First-principles data

Within PBE+D3(BJ), Mo3WS8 (Cm) (ε_[001] = +1%, uniaxial) is found to have an atomic volume of 17.4 A^3/atom. Within PET-OMAD-S (machine-learned potential), PdPt3Si4 (Pm) (biaxially strained by +0.75% in the (010) plane) is found to have an atomic volume of 14.9 A^3/atom. In the lab, unstrained CdS (F-43m) shows a volume of 24.81 Å³/atom (diffraction). hawleyite (cadmium sulphide) (biaxially strained by -1% in the (110) plane) was studied in Stillinger-Weber (force field), where its atomic volume equals 24.5 A^3/atom. Within MACE-MPA-0 (machine-learned potential), AlInO3 (R32) (biaxially strained by -1.5% in the (11-20) plane) is found to have an atomic volume of 10.7 A^3/atom. BeZrSi (P63/mmc) (biaxially strained by -2% in the (11-20) plane) was studied in DFT (LDA), where its atomic volume equals 13.6 A^3/atom. When unstrained Sb (R-3m) is measured, the volume is 30.20 Å³/atom (diffraction). rhombohedral antimony (biaxially strained by +1.2% in the (0001) plane) was studied in PBE+D3, where its atomic volume equals 31.8 A^3/atom. Within DFT (PBEsol), In3GaCdZnO8 (R3m) is found to have an atomic volume of 12.7 A^3/atom. InCd3 (Immm) (ε_[100] = +1.6%, uniaxial) was studied in PBEsol+D3(BJ), where its atomic volume equals 21.2 A^3/atom. In3AsSb2 (Imm2) (ε_[100] = +0.75%, uniaxial) was studied in DFT (PBEsol), where its atomic volume equals 32.5 A^3/atom. Ni2AuAg (P2/m) was studied in DFT (PBEsol), where its atomic volume equals 13.8 A^3/atom. TiZrBa2O6 (Amm2) was studied in DFT (PBE), where its atomic volume equals 14.4 A^3/atom. Within SevenNet-0 (machine-learned potential), LuCsC2O6 (C2/c) (external pressure of 20 GPa) is found to have an atomic volume of 11.3 A^3/atom. Measurements on Si (Fd-3m) find a volume of 20.02 Å³/atom (300 K, diffraction). open-framework silicon (Si24) (Cmcm) was studied in DFT (PBEsol), where its atomic volume equals 21.6 A^3/atom. ZnCdS2 (P3m1) (external pressure of 6 GPa) was studied in MACE-MPA-0 (machine-learned potential), where its atomic volume equals 21.3 A^3/atom. Mo2PSe2 (R-3m) was studied in r²SCAN+rVV10, where its atomic volume equals 19.0 A^3/atom. trigonal GST-147 was studied in rev-vdW-DF2, where its atomic volume equals 31.6 A^3/atom.